Simulation summary

With GGA-PBEsol, we obtain for Cd₇SeTe₇Zn in R3m (biaxially strained by +1% in the (0001) plane) an energy relative to the unstrained cell of 1.419 meV/atom and a mean in-plane stress, positive in tension of 0.732 GPa.
With SevenNet-0 (machine-learned potential), we obtain for AuP₂Si₄ in C2/m (remark: without LO-TO splitting) a highest zone-center phonon of 425 cm⁻¹.
With PBEsol+DMFT, we obtain for FeHf₃Rh₂ in P4/mmm a largest lasting moment of a d shell in the paramagnet of 0.400 μB, a largest instantaneous moment of a d shell of 1.712 μB and a mass enhancement of the quasiparticles of 1.261.
Calculations on SiCoGe in Pnma (+1% uniaxial strain along [010]) with PBEsol+DMFT yield a largest lasting moment of a d shell in the paramagnet of 0.145 μB, a largest instantaneous moment of a d shell of 1.339 μB and a mass enhancement of the quasiparticles of 1.270.
With GGA-PBEsol, we obtain for MnSO4 in Cmcm (-1.2% biaxial strain in the (001) plane) a largest spin moment on one atom of 4.078 μB, an energy relative to the unstrained cell of 1.437 meV/atom and a mean in-plane stress, positive in tension of -1.605 GPa. In the lab, unstrained MnSO4 (Cmcm) shows an ordered moment of 4.8 μB (for Mn, 4.2 K, neutron powder diffraction).
Calculations on WTiO4 in I41md with r²SCAN (remark: doubtful: the average over energy may be far from the value at the Fermi level itself, and can even change the other way) yield a density of states within about 0.4 eV of the Fermi level of 0.517 states/eV per atom.
With MACE-MPA-0 (machine-learned potential), we obtain for Sn5Se6 in R-3m (remark: doubtful: it includes the strain energy of another functional's geometry) a formation energy of -0.41 eV per atom.
Calculations on lithium gallate (LiGaO₂) in R-3m with LDA yield a calculated smallest direct gap of 3.124 eV. When LiGaO2 (Pna21) is measured, the band gap is 5.6 eV (powder, optical band gap).